Sc2Zn3Al3 (space group Pm, #6) by DFT-r2SCAN -> mean atomic volume 17 A^3/atom
AuGaGe (space group P63mc) by DFT-r2SCAN -> mean atomic volume 21 A^3/atom
K3CuMg2Cl9 (space group C2/m) by DFT-r2SCAN -> mean atomic volume 24 A^3/atom
La2Rh2Cu (space group Immm, #71) by DFT-r2SCAN -> mean atomic volume 21 A^3/atom
LaSc3Ag2 (space group P4/mmm, #123) by DFT-r2SCAN -> mean atomic volume 23 A^3/atom
Zr4GaGe7 (space group I-4m2) by DFT-r2SCAN -> mean atomic volume 18 A^3/atom
Sr2Ni4SnAs3 (space group P-4m2, #115) by DFT-r2SCAN -> mean atomic volume 18 A^3/atom
MoMnRhSi (space group F-43m, #216) by DFT-r2SCAN -> mean atomic volume 13 A^3/atom
Hf5Sn3 (space group P6_3/mcm, #193) by DFT-r2SCAN -> mean atomic volume 22 A^3/atom [experiment: volume 21.79 Å³/atom (diffraction)]
LaIr4In (space group F-43m, #216) by DFT-r2SCAN -> mean atomic volume 18 A^3/atom
ScMg2 (space group C2/m, #12) by DFT-r2SCAN -> mean atomic volume 23 A^3/atom
Cr3AlB4 (space group Pmmm, #47) by DFT-r2SCAN -> mean atomic volume 9 A^3/atom [experiment: volume 8.83 Å³/atom (diffraction)]